DFT results

Within rVV10, As₄Se₅ (space group P2₁/m) is found to have a frequency of the lowest Γ-point optical mode (negative values denote imaginary frequencies) of 17.78 1/cm.
OsBeSi (space group I4mm) was studied in DFT-LDA, where its V/N equals 11.0 Å^3/atom.
MoHf₃CN₃ (space group Pm3̄m) was studied in MACE-MPA-0 (machine-learned potential), where its V/N equals 11.5 Å^3/atom.
Within PET-OMat-S (machine-learned potential), MgSrBa₂S₄ (space group Cmmm) is found to have a frequency of the lowest Γ-point optical mode (negative values denote imaginary frequencies) of -124.2 1/cm.
Na₂TeBr₃Cl₃ (space group Cm) was studied in HSE06 hybrid DFT, where its conduction-band effective mass equals 1.13 m_e.
Nb2CrMn (space group Fm-3m) (-1% uniaxial strain along [001]) was studied in SCAN+rVV10, where its density of states within about 0.2 eV of the Fermi energy equals 0.815 states/eV per atom, its average band velocity magnitude at E_F equals 4.168 10⁵ m/s, its E_strain equals 1.686 meV atom⁻¹ and its uniaxial stress σ (positive in tension) equals -3.938 GPa.
Within HSE06+BSE, InB₃N₄ (space group P4̄3m) is found to have a binding energy of the lowest Q = 0 exciton of 0.281 eV and a n at 589 nm including e–h interaction of 2.393.
Within DFT-LDA, ordered Ga₀.₅Al₀.₅As (space group Pmm2) is found to have a V/N of 22.4 Å^3/atom.
Within DFT-LDA, Zn₃Si (space group Pmm2) is found to have a theoretical E_g of 0.00 eV.
Within WC, TaZn (space group P4/mmm) is found to have a (ρλ)_c of 22.55 10⁻¹⁶ Ω m².
AlNi₂Pd (space group P4/mmm) (uniaxially strained by -0.5% along [001]) was studied in PET-OMat-S (machine-learned potential), where its V/N equals 12.5 Å^3/atom.
Within r2SCAN meta-GGA, V2O (space group P-3m1) is found to have a basal-plane ρλ of 8.791 10⁻¹⁶ Ω m² and a (ρλ)_c of 37.85 10⁻¹⁶ Ω m².
HfSi₃O₈ (space group Immm) was studied in PET-OMAD-S (machine-learned potential) (remark: doubtful: the cell and its end members may not have kept one structure), where its enthalpy of mixing ΔH_mix from the P42/mnm end members SiO₂ and HfO₂ equals 154.6 meV atom⁻¹.
Within PBEsol+U, ilmenite-type TiNiO₃ (uniaxially strained by -1.5% along [0001], zero transverse strain) (remark: not the ground state) is found to have a net magnetic moment μ of 0.40 μ_B/atom. In the lab, unstrained TiNiO3 (R-3) shows a saturation moment per atom of 0.446 μB (in a saturating field, 1.5 K, pulsed-field magnetisation).
D019 GaTi₃ was studied in DFT (PBEsol), where its frequency of the lowest Γ-point optical mode (negative values denote imaginary frequencies) equals 133.4 1/cm.
Cu₄TiAgPt₄ (space group Pmmm) (at p = 20 GPa) was studied in DFT (PBEsol), where its V/N equals 12.7 Å^3/atom.